Na2AgBi3S6 (space group C2/m) / GGA-PBE / computed lowest direct band-gap energy E_dir 1.414 eV
rutile (titanium dioxide) / PBE0 / computed lowest direct band-gap energy E_dir 4.076 eV [expt.: smallest direct gap 3.2 eV (rutile)]
CuIn5Se8 (space group P-42m) / HSEsol / computed lowest direct band-gap energy E_dir 1.018 eV [expt.: CuIn5Se8 (P-42m): band gap 1.32 eV (film)]
Sc6GaN7 (space group Immm), +0.5% biaxial strain in the (100) plane / GGA-PBEsol / computed lowest direct band-gap energy E_dir 0.414 eV
HfZr2TiO8 (space group I-42m), +1.6% uniaxial strain along [001] / HSE / computed lowest direct band-gap energy E_dir 5.267 eV
Al3PAsSb (space group Cm) / HSE / computed lowest direct band-gap energy E_dir 1.530 eV
zinc gallate spinel / r²SCAN / computed lowest direct band-gap energy E_dir 3.417 eV
orthorhombic lanthanum chromite, spins alternating (001) planes / HSE / computed lowest direct band-gap energy E_dir 4.035 eV / largest single-site spin moment (m_max) 2.423 μB [expt.: LaCrO3 (Pnma): band gap 3.21 eV (powder), ordered moment 2.8 μB (powder, for Cr, neutron diffraction)]
diamond cubic silicon (space group Fd-3m) / GGA-PBEsol / computed lowest direct band-gap energy E_dir 2.520 eV [expt.: smallest direct gap 3.3 eV (approximate direct optical transition threshold)]
Mg2Pd3O8 (space group P6_3mc) / HSE / computed lowest direct band-gap energy E_dir 2.514 eV
CsSnClI2 (space group Pmmm), -0.5% biaxial strain in the (001) plane / GGA-PBEsol / computed lowest direct band-gap energy E_dir 1.585 eV
Sr3HfTi2O9 (space group P-3m1), -1.5% biaxial strain in the (0001) plane / GGA-PBEsol / computed lowest direct band-gap energy E_dir 2.453 eV
ThGeO4 (space group I41/a) / DFT-LDA / computed lowest direct band-gap energy E_dir 4.054 eV
Sn3Se4S2, freestanding sheet, +1% uniaxial strain in its plane, at right angles to a shortest lattice vector / GGA-PBE / computed lowest direct band-gap energy E_dir 1.188 eV
Pb2TiSnO6 (space group P4/mmm) / GGA-PBE / computed lowest direct band-gap energy E_dir 1.844 eV
YNbO4 (space group P21) / GGA-PBEsol / computed lowest direct band-gap energy E_dir 2.911 eV [expt.: YNbO4 (C2/c): optical gap 4.4 eV (at an unstated temperature, from Tauc plots of transmittance, on a single crystal)]